DFT results

fcc Fe (Fm-3m) was studied in r²SCAN, where its net magnetic moment equals 2.8 μB per atom. In experiments on Fe (fcc, Fm-3m), the saturation moment per atom is 2.5 μB (film, metastable fcc, epitaxial, high-spin, lattice constant 3.65 A).

Within PBEsol, LaLuNi2O6 (Imm2) (spins alternating (110) planes) (remark: doubtful) is found to have a net magnetic moment of 0.0 μB per atom.

the potassium rubidium nickel oxide KRb3Ni2O4 (Amm2, #38) was studied in WC, where its net magnetic moment equals 0.4 μB per atom.

Within PBEsol, the yttrium titanium oxide YTiO3 (P63/mmc, #194) is found to have a net magnetic moment of 0.0 μB per atom. Measurements on YTiO3 (orthorhombic GdFeO3-type perovskite, Pnma) find a saturation moment per atom of 0.16 μB (single crystal, magnetometry).

Within PBE, ordered W0.5Mo0.5Co3 (P-6m2, #187) (-2% uniaxial deformation along [0001]) is found to have a net magnetic moment of 0.2 μB per atom.

the barium cobalt tin telluride BaCoSnTe4 (I-4, #82) was studied in PBEsol, where its net magnetic moment equals 0.4 μB per atom.

protactinium tetrachloride (PaCl4) (I41/amd, #141) (in the unit cell of PaBr4) was studied in r²SCAN, where its net magnetic moment equals 0.2 μB per atom.

Ba3NiGe5O14 (P321, #150) was studied in r²SCAN, where its net magnetic moment equals 0.1 μB per atom.

the lanthanum manganese aluminum selenide La2MnAlSe6 (P4/mmm, #123) was studied in r²SCAN, where its net magnetic moment equals 0.4 μB per atom.

Within PBE, FeNi2 intermetallic (I4/mmm, #139) is found to have a net magnetic moment of 1.2 μB per atom. In the lab, FeNi2 (alloy, Fm-3m) shows a saturation moment per atom of 1.444 μB (2 K, SQUID).

Fe2Co3Au3 intermetallic (P-4m2, #115) was studied in revTPSS, where its net magnetic moment equals 1.4 μB per atom.

MnFe2Pt4Ni5 intermetallic (Pmm2, #25) was studied in PBE, where its net magnetic moment equals 1.2 μB per atom.

NaCrSSe (R3m) was studied in PBE, where its net magnetic moment equals 0.8 μB per atom.

IrCo intermetallic (R-3m, #166) (-2.4% equibiaxial strain in (11-20)) was studied in PBE, where its net magnetic moment equals 0.0 μB per atom.

Co3Ag3Sn2 (Pmm2) was studied in PBE (remark: doubtful: the k-mesh, or the interpolation on it, may be too coarse), where its net magnetic moment equals 0.6 μB per atom.

Within LAK, L10 NiPd is found to have a net magnetic moment of 0.6 μB per atom.